Simulation summary

formula & symmetry & theory & cell volume per atom [Å3/atom] & lab value \\
\hline
ordered In$_{0.5}$Ga$_{0.5}$As$_{0.5}$P$_{0.5}$ & I2$_{1}$2$_{1}$2$_{1}$ & r²SCAN+rVV10 & 23.8 & - \\
RbAlO2 & Fd-3m & r²SCAN & 16.1 & volume 15.47 Å³/atom (diffraction) \\
Y$_{4}$C$_{2}$F & R3m & HSE06 & 20.3 & - \\
brownmillerite Sr$_{2}$In$_{2}$O$_{5}$ & Ima2 & r²SCAN+rVV10 & 15.4 & volume 15.46 Å³/atom (diffraction) \\
Cu$_{3}$PSe$_{2}$S$_{2}$ & Pmn2$_{1}$ & r²SCAN & 18.6 & - \\
CClF$_{3}$ & Cmc2$_{1}$ & HSE06+D3 & 17.6 & - \\
AlSiSe & R-3m & r²SCAN+D4 & 23.5 & - \\
Cs$_{2}$NdP$_{5}$O$_{15}$ & Cc & r²SCAN & 15.1 & - \\
Hg$_{4}$In$_{5}$Te & C2/m & r²SCAN+rVV10 & 26.9 & - \\
hexagonal MnNiGe & P6$_{3}$/mmc & r²SCAN & 13.1 & - \\
CaRh$_{2}$O$_{4}$ & Pnma & r²SCAN & 10.8 & volume 10.48 Å³/atom (diffraction) \\
RbAu4Pb4 & P42/nmc & r²SCAN+rVV10 & 27.8 & - \\